DFT results

Task: estimate the DFT (r2SCAN) result for Al2ZnO4 spinel.
Answer: bulk modulus 213 GPa
As measured, Al2ZnO4 (Fd-3m) has a bulk modulus of 204 GPa (gahnite, isothermal, third-order Birch-Murnaghan, K' = 4.9, multi-anvil XRD).

Q: What does DFT (r2SCAN) give for RhGaF6 in No. 74?
A: The mass density is 3.60 g/cc, the E_compound − E_competing phases is 37 meV/atom and the E_coh per atom is 4.01 eV per atom.

Q: What does DFT (r2SCAN) give for LaMnN2 in C2?
A: The mass of N2 liberated in step 1 per unit mass of starting material is 2.4 %.

Task: estimate the DFT (r2SCAN) result for Sc4N in No. 166 (remark: the magnetic order is undecided).
Answer: maximum local magnetic moment 0.46 Bohr magnetons, saturation magnetic polarisation Js 0.21 T, absolute value of the spin polarization at EF 5 % and energy of the lowest non-ferromagnetic order relative to the ferromagnetic state 0.0 meV per magnetic atom

Q: What does DFT (r2SCAN) give for RhBiO3 in No. 227?
A: The mass density is 9.13 g/cc, the E_compound − E_competing phases is 87 meV/atom, the E_coh per atom is 4.24 eV per atom and the Fermi-level density of states is 0.54 per eV per atom.

Q: What does a test of r2SCAN+U's magnetic order (no splitting calculated) give for ZnCu2O3 in No. 22 (remark: not an altermagnet)?
A: The HSE06-calculated average altermagnetic (AM) splitting of opposite-spin bands is 0.000 eV.

Q: What does r2SCAN+rVV10 give for Mn3MoAs3 in No. 12?
A: The ΔHf is -0.35 eV per atom.

Task: estimate the DFT (r2SCAN) result for CuPdNi2 in No. 123.
Answer: ΔHf 0.03 eV per atom

Q: What does hybrid DFT (HSE06) give for Al2MnNiO6 in No. 146?
A: The ΔHf is -2.34 eV per atom.

Q: What does r2SCAN+U give for Cu2NaO3 in No. 65?
A: The average volume per atom is 11.8 Å^3/atom.

Q: What does DFT (r2SCAN) give for CsCl-type InLa?
A: The mass density is 6.80 g/cc, the E_compound − E_competing phases is 18 meV/atom, the E_coh per atom is 3.81 eV per atom and the Fermi-level density of states is 0.42 per eV per atom.

Q: What does hybrid DFT (HSE06) give for Ta2HfSiB2O12 in No. 109?
A: The mass density is 7.61 g/cc and the E_compound − E_competing phases is 71 meV/atom.

Q: What does DFT (r2SCAN) give for CoSr5P4 in No. 62?
A: The magnetic moment per atom is 0.00 μB/atom.

Task: estimate the DFT (r2SCAN) result for Zn2Cu3O5 in No. 115.
Answer: maximum local magnetic moment 0.60 Bohr magnetons, saturation magnetic polarisation Js 0.00 T and energy of the lowest non-ferromagnetic order relative to the ferromagnetic state -41 meV per magnetic atom

Q: What does r2SCAN+rVV10 give for Mg3CaTe4 in No. 123?
A: The average volume per atom is 27.6 Å^3/atom.

Task: estimate the DFT (r2SCAN) result for the WB4 (001) surface in No. 71.
Answer: E_surf 2.64 J m⁻²

Task: estimate the r2SCAN+rVV10 result for the GaLiBr4 (011) surface in No. 14.
Answer: E_surf 0.12 J m⁻²

Q: What does derived from the RPA on the spins' coupling (on r2SCAN+U's orbitals) give for MoFeCl6 in No. 162?
A: The ΔE_RPA = E(FM) − E(lowest antiparallel order) is 128 meV per magnetic atom.

Task: estimate the r2SCAN+rVV10 result for NbGaTe3 in No. 129 (remark: the magnetic order is undecided).
Answer: maximum local magnetic moment 0.37 Bohr magnetons, saturation magnetic polarisation Js 0.04 T, absolute value of the spin polarization at EF 21 % and energy of the lowest non-ferromagnetic order relative to the ferromagnetic state 0.0 meV per magnetic atom

Task: estimate the DFT (r2SCAN) result for CrMgC in No. 57.
Answer: average volume per atom 11.8 Å^3/atom

Q: What does DFT (r2SCAN) give for W5Nb3 in No. 123 (spin polarisation off)?
A: The mass density is 15.00 g/cc, the E_coh per atom is 7.45 eV per atom and the Fermi-level density of states is 0.504 per eV per atom.

Q: What does DFT (r2SCAN) give for BaTe2O7 in No. 13?
A: The average volume per atom is 14.4 Å^3/atom.

Task: estimate the r2SCAN+rVV10 result for SrC3 in No. 58.
Answer: mass density 3.67 g/cc, E_coh per atom 6.16 eV per atom and Fermi-level density of states 0.154 per eV per atom

Q: What does optB86b-vdW give for AuTlSe2 in No. 127?
A: The mass density is 8.66 g/cc, the E_compound − E_competing phases is -11 meV/atom and the Fermi-level density of states is 0.09 per eV per atom.

Q: What does DFT (r2SCAN) give for Mn2PdSi in Fm-3m?
A: The ΔHf is -0.30 eV per atom.

Q: What does r2SCAN+U give for VAlGaO4 in No. 74?
A: The ΔHf is -2.60 eV per atom.

Q: What does r2SCAN+rVV10 give for Ti2O7S in No. 12?
A: The mass density is 3.34 g/cc, the E_compound − E_competing phases is 29 meV/atom and the E_coh per atom is 5.86 eV per atom.

Q: What does DFT (r2SCAN) give for Sn3Ge5 in No. 121?
A: The average volume per atom is 27.2 Å^3/atom.

Q: What does DFT (r2SCAN) give for LiMnMoO4F in P-1 (remark: not an altermagnet)?
A: The transport spin polarization for the optimal current direction is 0.00 %, the maximum altermagnetic spin splitting is 0.00 eV and the average altermagnetic spin splitting is 0.000 eV.

Q: What does the RPA on formation and cohesion (on r2SCAN's orbitals) give for Rh7IrAl8 in R3m?
A: The RPA atomization energy per atom is 5.37 eV per atom and the RPA formation energy is -0.83 eV per atom.

Task: estimate the HSEsol result for BaS2 in No. 64.
Answer: calculated VBM–CBM gap 2.90 eV
When BaS2 (C2/c) is measured, the band gap is 2.72 eV (nanostructure, diffuse reflectance).

Task: estimate the r2SCAN+U result for the PdFeKF6 (101) surface in No. 139 (remark: may be polar).
Answer: E_surf 0.66 J m⁻²